Computed values

compound  space group  case  experiment  theory  remark  result
zinc selenide  P63mc  -0.8% [11-20] uniaxial strain  unstrained ZnSe (F-43m): band gap = 2.69 eV  HSE06  -  calculated smallest direct gap 2.494 eV
Mg4ZnS4Se  R3m  -  -  vdW-DF-C09  -  calculated smallest direct gap 2.381 eV
CdPb5Se3Te3  P3m1  -  -  LDA  -  calculated smallest direct gap 0.588 eV
delafossite silver indium oxide  R-3m  -  smallest direct gap = 3.0 eV (3-layer polytype, powder, diffuse reflectance)  ωB97X  -  calculated smallest direct gap 7.397 eV
Zn2Cu4SiGeS8  C2  +1% [010] uniaxial strain  -  PBEsol+D3(BJ)  -  calculated smallest direct gap 0.901 eV
Zn3Pb3S2Se4  Cm  -  -  rMS-RPBEl  -  calculated smallest direct gap 1.379 eV
Al3In2As4Sb  Imm2  -  -  HSE06  -  calculated smallest direct gap 1.454 eV
Be2Cd3STe4  Cm  shear strain of +4.5% between the [010] and [100] directions  -  HISS  -  calculated smallest direct gap 2.314 eV; harmonic average of the effective mass of holes over crystal directions 0.335 m_0
Al3Sc2BN6  R3  -  -  HSE06  -  calculated smallest direct gap 4.675 eV; harmonic average of the effective mass of holes over crystal directions 2.646 m_0
B6NP5  Pmm2  -  -  WC  -  calculated smallest direct gap 0.809 eV
CaRb2Se2O8  R-3m  in the Rb2PbSe2O8 lattice  -  GW (G0W0 from HSE06)  -  calculated smallest direct gap 7.565 eV
CdRb2Ge  Cmcm  in the Rb2CdPb lattice  -  HSE06  doubtful: the gap is so narrow that the bands may be crossed or inverted  calculated smallest direct gap 0.325 eV